DFT results

PW91 run on MnP-type NiSi [Pnma] finished: formation energy per atom = -0.49 eV/atom [experimental value: formation enthalpy = -85.772 kJ/mol]
rSCAN run on TaPt₂Se₄Te₂ [C2/m] (remark: doubtful: it includes the strain energy of another functional's geometry) finished: formation energy per atom = -0.38 eV/atom
DFT-PBE run on ScTaS₂ [P-3m1] finished: formation energy per atom = -1.27 eV/atom
PBE+U run on Na₂HfCr₃O₈ [R-3m] finished: formation energy per atom = -2.53 eV/atom
DFT-r2SCAN run on V₂GeO₄F₂ [Pnma] finished: formation energy per atom = -2.57 eV/atom
DFT-PBE run on LaNi₃Si₂ [Imma] finished: formation energy per atom = -0.65 eV/atom
PET-OMat-S (machine-learned potential) run on AuMg [P6₃/mmc] finished: formation energy per atom = -0.47 eV/atom
DFT (LDA) run on Ni₄SiGe₃ [P2₁/m] finished: formation energy per atom = -0.44 eV/atom
DFT-PBE run on Sm₄Cr₅Fe₃ [P6₃/mmc] finished: formation energy per atom = 0.29 eV/atom
DFT-PBEsol run on MgCdIn₄O₈ [F-43m] finished: formation energy per atom = -1.74 eV/atom
DFT-r2SCAN run on YPtCu₄ [F-43m] (remark: doubtful: it includes the strain energy of another functional's geometry) finished: formation energy per atom = -0.40 eV/atom
DFT-PBE run on SiSn [F-43m] finished: formation energy per atom = 0.15 eV/atom
DFT-r2SCAN run on Bi2O2Se [I4/mmm] (remark: doubtful: it includes the strain energy of another functional's geometry) finished: formation energy per atom = -1.03 eV/atom [experimental value: formation enthalpy = -437.7 kJ/mol (298 K, temperature dependence of measured decomposition pressure)]
DFT-r2SCAN run on SnZnO₂ [P4/nmm] (remark: doubtful: it includes the strain energy of another functional's geometry) finished: formation energy per atom = -1.31 eV/atom
r2SCAN+rVV10 run on Fe2CoNiB2 [Fmm2] (remark: doubtful: it includes the strain energy of another functional's geometry) finished: formation energy per atom = -0.22 eV/atom
SevenNet-l3i5 (machine-learned potential) run on ZnSnPAs [I2₁2₁2₁] finished: formation energy per atom = -0.21 eV/atom